DFT results

According to MACE-MPA-0 (machine-learned potential), Mn2GaAl2Ge [No. 99] has a volume of 14.9 Å3/atom.

At the PET-OMat-S (machine-learned potential) level, HgBa2Ca2Cu3O8 [No. 123] shows a volume of 15.4 Å3/atom.

According to PBE, rutile SnO2 ((001) in-plane biaxial strain of -1.5%) has a volume of 12.3 Å3/atom. As measured, unstrained SnO2 (P42/mnm) has a volume of 11.92 Å³/atom (diffraction).

According to PBE, La2MnFeO6 [Fm-3m] (remark: doubtful) has a volume of 11.8 Å3/atom.

At the PBE level, ScNbO4 [No. 65] shows a volume of 12.1 Å3/atom.

At the PBE level, GaAl2BN4 [No. 25] shows a volume of 9.6 Å3/atom.

According to PBEsol, Ta2NbSi6 [No. 21] (+1.2% axial strain in the [010] direction) has a volume of 14.5 Å3/atom.

According to PBE+U, GdNi2GaSi2 [No. 63] has a volume of 15.4 Å3/atom.

At the PET-OMAD-S (machine-learned potential) level, ordered Si2.5Ge1.5C [No. 119] ((001) in-plane biaxial strain of +3%) shows a volume of 16.7 Å3/atom.

At the MACE-MPA-0 (machine-learned potential) level, Ba2TiTaO6 [P4/mmm] (-1% biaxial strain in the (001) plane) shows a volume of 13.7 Å3/atom.

According to r2SCAN, ordered Ga0.75Al0.25P [No. 25] has a volume of 20.3 Å3/atom.

According to PBEsol, BaMnSb2 [I4/mmm] (at 4 GPa) has a volume of 26.7 Å3/atom. Experimentally, BaMnSb2 (I4/mmm) at ambient pressure has a volume of 31.22 Å³/atom (diffraction).

At the PBEsol level, IrPt2NiSi4 [Pm] shows a volume of 14.0 Å3/atom.

At the PW91 level, plattnerite (PbO2) (-2% axial strain in the [001] direction) shows a volume of 15.3 Å3/atom. In experiments on unstrained PbO2 (P42/mnm), the volume is 13.88 Å³/atom (diffraction).

At the MACE-MPA-0 (machine-learned potential) level, Ta2W2CN [P2/m] (+0.75% uniaxial strain along [100]) shows a volume of 12.9 Å3/atom.

At the rev-vdW-DF2 level, PbZnSSe [No. 156] shows a volume of 24.5 Å3/atom.

According to PBEsol, K3TaNb2O9 [Cm] has a volume of 12.8 Å3/atom.

At the r2SCAN level, K3W4O12 [No. 229] (under 8 GPa) shows a volume of 12.0 Å3/atom.

According to SevenNet-0+D3(BJ) (machine-learned potential), PbLa2ZrO6 [No. 14] has a volume of 16.4 Å3/atom.

At the PET-OMat-S (machine-learned potential) level, BaCaVO4 [I4mm] (+3% biaxial strain in the (100) plane) shows a volume of 15.2 Å3/atom.

According to PET-OMat-S (machine-learned potential), ordered NiGe0.5Si0.5 [No. 26] (-1.5% axial strain in the [010] direction) has a volume of 12.8 Å3/atom.

At the EAM (force field) level, W [Pm-3n] shows a volume of 16.6 Å3/atom. Experiment gives it a volume of 16.42 Å³/atom (diffraction).

At the MACE-MPA-0 (machine-learned potential) level, Cs2PtC2 [No. 164] shows a volume of 30.1 Å3/atom. Measurements on Cs2PtC2 (P-3m1) find a volume of 28.71 Å³/atom (diffraction).

According to PBE+D2, FeAl [Pm-3m] (at 2.5 GPa) has a volume of 11.4 Å3/atom. When FeAl (Pm-3m) at ambient pressure is measured, the volume is 12.32 Å³/atom (diffraction).

According to PBEsol, TlGaSeTe [No. 69] has a volume of 28.2 Å3/atom.

At the PBE level, PtNi3Si4 [No. 6] shows a volume of 13.0 Å3/atom.

According to SevenNet-l3i5 (machine-learned potential), CuSbF4 [No. 65] (under 3 GPa) (remark: doubtful: it relaxed to a cell whose proportions differ from the given one's by over 8%) has a volume of 14.5 Å3/atom.

At the PBEsol level, HfVO4 [P4/mmm] shows a volume of 9.6 Å3/atom.

According to PBE, Zr3CN2 [No. 12] has a volume of 12.4 Å3/atom.

According to LDA, ordered Hf0.5Zr0.5N [No. 123] ((001) in-plane biaxial strain of -2%) has a volume of 10.9 Å3/atom.

According to PBEsol+D3(BJ), Zn4Se3Te [P3m1] has a volume of 22.9 Å3/atom.

At the r2SCAN level, ThRu2Ge2 [No. 139] shows a volume of 18.2 Å3/atom.